Computed values

Within GGA-PBEsol, ZnS (P3m1) is found to have a cell volume per atom of 19.2 A^3/atom. When ZnS (10-layer polytype, P63mc) is measured, the volume is 19.76 Å³/atom (diffraction). Within SOGGA11, ZnHOF (R3m) (R3m before relaxation) (remark: without LO-TO splitting) is found to have a maximum zone-center phonon frequency (no LO-TO splitting) of 3843 1/cm. PdGa2 (Fm-3m) was studied in r²SCAN, where its enthalpy of formation equals -0.44 eV atom⁻¹. YScV2O8 (I-4) (-1.5% (001) biaxial strain) was studied in PET-MAD-S 1.6 (machine-learned potential), where its cell volume per atom equals 11.0 A^3/atom. Within HSE, PtB3 (P-6m2) is found to have a density of states within about 0.2 eV of the Fermi energy of 0.252 states/eV per atom and an average Fermi velocity of 6.740 10⁵ m/s. Within HSE, WMo2C3 (Amm2) is found to have a theoretical bandgap of 0.00 eV. Within DD-r²SCANH, tungstenite (WS2) (P63/mmc) (under uniaxial strain of +2% in the [1-100] direction, other dimensions fixed) is found to have a theoretical bandgap of 1.46 eV. In the lab, unstrained WS2 (P63/mmc) shows a band gap of 1.35 eV (indirect, bulk). Within DD-RSH-CAM, Cs2RbGaF6 (Fm-3m) is found to have a theoretical smallest direct gap of 12.65 eV. LaNiAl3 (I4mm) was studied in GGA-PBEsol, where its elastic modulus C33 equals 142.2 GPa, its elastic modulus C44 equals 53.66 GPa, its direction-averaged ωp equals 4.277 eV, its Drude plasma frequency for light polarized in the basal plane equals 4.395 eV, its Drude plasma frequency for light polarized along c equals 4.032 eV and its (ρλ)_avg over directions equals 13.66 10⁻¹⁶ Ω m². Sr2MgP2 (Cmc21) was studied in GGA-PBEsol, where its theoretical smallest direct gap equals 1.429 eV. Within r²SCAN, MgBiO3 (R-3) (-1% biaxial strain in the (10-10) plane) (remark: without LO-TO splitting) is found to have a maximum zone-center phonon frequency (no LO-TO splitting) of 602 1/cm. LiLuNiSn (F-43m) was studied in GGA-PBEsol, where its lowest optical phonon frequency at Γ (imaginary shown as negative) equals 148.8 1/cm and its birefringence Δn (ne − no) equals 0.000. Ca2Pt2Ga (Immm) was studied in HSE, where its bulk modulus B equals 83 GPa. LaCuZnGa2 (I-4m2) was studied in r²SCAN, where its enthalpy of formation equals -0.54 eV atom⁻¹. PtCdAg2 (P-6m2) was studied in SevenNet-0 (machine-learned potential), where its cell volume per atom equals 17.9 A^3/atom. Within LAK, AlB3P2Bi2 (Cmm2) is found to have a density of states within about 0.2 eV of the Fermi energy of 0.321 states/eV per atom. Within GGA-PBEsol, SrPbSe2 (R-3m) is found to have a lowest optical phonon frequency at Γ (imaginary shown as negative) of 56.46 1/cm, a ⟨ε∞⟩ of 8.580 and a directionally averaged long-wavelength refractive index of 2.929. Within PBEsol+DMFT, NbWV2Ge2 (P4mm) is found to have a theoretical bandgap of 0.00 eV. Within HSE, TiIrPtNi (Pmmm) (remark: without LO-TO splitting) is found to have a maximum zone-center phonon frequency (no LO-TO splitting) of 242 1/cm. Within OFR2, NbRh2Cu (P4/mmm) is found to have a density of states within about 0.2 eV of the Fermi energy of 0.248 states/eV per atom and an average Fermi velocity of 4.927 10⁵ m/s. NaPbTlBr6 (P312) was studied in HSE, where its elastic modulus C33 equals 16.71 GPa, its elastic modulus C44 equals 3.58 GPa, its ν_VRH equals 0.350, its longitudinal sound velocity vl (polycrystalline) equals 2.030 km/s, its transverse sound velocity vt of the polycrystalline aggregate equals 0.976 km/s and its Debye temperature from elastic constants equals 99.71 K. AlB2-type ZrB2 (P6/mmm) was studied in HSE12s+SOC, where its density of states within about 0.4 eV of the Fermi energy equals 0.094 states/eV per atom. Within GGA-PBEsol, ScPdAg (I4mm) is found to have a bulk modulus B of 120 GPa. Within HSE, BaSrPt (I4mm) is found to have a bulk modulus B of 24 GPa.